Computed values

r2SCAN+rVV10 predicts that a neutral V_Se center in AlCd2AgSe2S2 (space group Cm) (selenium chemical potential at its upper limit) has a ΔEf of 1.3 eV.
r²SCAN predicts that CuBaSi (space group P6_3/mmc) has a mass per unit volume of 5.04 g/cm³, a decomposition energy (negative if stable) of 69 meV per atom, a cohesion energy of 3.84 eV atom⁻¹ and an electronic density of states at the Fermi level N(EF) of 0.66 per eV per atom.
r²SCAN predicts that Co2P (space group P-6) has a heat of formation of -0.4 eV atom⁻¹. Measurements on Co2P (anti-PbCl2 type, Pnma) find a formation enthalpy of -179.9 kJ/mol (from red phosphorus).
r2SCAN+rVV10 predicts that Al2ZnS4 (space group I-4) has a heat of formation of -1.2 eV atom⁻¹.
PBEsol predicts that Zn16SbSe15 (space group Cm) has a mass per unit volume of 5.39 g/cm³, a decomposition energy (negative if stable) of 42 meV per atom and an electronic density of states at the Fermi level N(EF) of 0.29 per eV per atom.
r2SCAN, without spin-orbit coupling, over all directions predicts that ordered Mg0.2Zn0.8O (space group P3m1) has a CBM effective mass of 0.29 mₑ.
r2SCAN+rVV10 gives TiGeTe4 (space group P2/m) a mass per unit volume of 6.16 g/cm³, a decomposition energy (negative if stable) of 80 meV per atom, a cohesion energy of 3.53 eV atom⁻¹ and an electronic density of states at the Fermi level N(EF) of 0.50 per eV per atom.
r²SCAN gives ZnMg5O6 (space group C2/m) a G-modulus of 122 GPa and a Young's modulus of 295 GPa.
r2SCAN+rVV10 predicts that BiCuOS (space group P4/nmm) has a mass per unit volume of 8.42 g/cm³, a decomposition energy (negative if stable) of -32 meV per atom and a cohesion energy of 3.96 eV atom⁻¹.
r2SCAN+rVV10 predicts that V2SrO5 (021) (space group Pmmn) (remark: about 1.3 eV less on a face of like energy) has a CBM depth below vacuum (semi-local functional) of 4.07 eV and a VBM depth below vacuum (semi-local functional) of 5.17 eV.
r2SCAN+rVV10 predicts that calcite-type InBO3 (space group R-3c) has a mass per unit volume of 5.54 g/cm³, a decomposition energy (negative if stable) of -93 meV per atom and a cohesion energy of 5.84 eV atom⁻¹.
r²SCAN predicts that Cu23In6 (space group Fm-3m) has a heat of formation of 0.0 eV atom⁻¹.
r2SCAN+D4 predicts that TaZr3Se8 (space group P-3m1) has a G-modulus of 23 GPa and a Young's modulus of 56 GPa.
r²SCAN gives the (11-1) surface of AgO (space group P21/c) a specific surface energy of 0.9 J m-2.
r²SCAN gives interstitial O in Ti3SiN (space group Cmcm) a binding energy of a single interstitial O atom of 3.07 eV, a ΔV on adding one O atom of 7.5 Å³ and a Δμ_tot of the cell upon incorporation of a single O atom of 0.00 Bohr magnetons.
r2SCAN+rVV10 predicts that AlMnY (space group Imma) has a bulk modulus B0 of 71 GPa.
r²SCAN predicts that CuHf2Ge4 (space group Cmcm) has a G-modulus of 80 GPa and a Young's modulus of 199 GPa.
r2SCAN, for its lowest face gives Pt3Ge (space group I4/mcm) a specific surface energy of 1.33 J m-2 and a workfunction ϕ of 5.32 eV.
the study of adsorption in HSE06+D4 (starting from r2SCAN+rVV10's structures) gives Ag2BaSiTe4 (010) (space group I222) an energy change on oxygen adsorption using the HSE06 hybrid functional with Grimme's D4 dispersion of 0.68 eV, an energy change on sulfur adsorption using the HSE06 hybrid functional with Grimme's D4 dispersion of 0.08 eV and a difference in adsorption energies ΔE_ads(O) − ΔE_ads(S) from D4-corrected HSE06 of 0.597 eV.
a Pourbaix diagram (r2SCAN, with tabulated energies of ions and oxides) predicts that HfCa3Si2O9 (space group P2_1/c) (pH: 7) has a thermodynamic driving force for aqueous decomposition at pH 7 and a potential of 1.23 V of 0.16 eV atom⁻¹, a fraction of atoms, not counting oxygen and hydrogen, that pass into solution or the gas phase at pH 7 and a potential of 1.23 V of 67 % and a V(O-containing solid products)/V(parent) at pH 7, E = 1.23 V of 0.3.
an optimally tuned hybrid (PBE-based) gives alpha-MoZnO4 an optimally tuned short-range exact-exchange fraction of 24.1 % and a spread of the Wannier function used for tuning of 1.04 Å².
r2SCAN+rVV10 gives SnHgAg2TeS3 (110) (space group Cm) a specific surface energy of 0.4 J m-2.
r²SCAN gives VFe14Al (space group Pm-3m) a heat of formation of -0.1 eV atom⁻¹.
r²SCAN predicts that ScCu3O6 (space group P-3m1) (remark: with most of the surface rearranged) has a Wulff-shape surface energy Σγ_hkl A_hkl/ΣA_hkl of 0.994 J m-2, an area fraction of the dominant facet family in the Wulff shape of 34 %, a flatness of the Wulff construction of 1.77, an elongation of the crystal's equilibrium form of 1, a sphericity Ψ of the equilibrium particle shape of 0.89 and a nanoparticle formation energy (size 5 nm) of -1.234 eV atom⁻¹.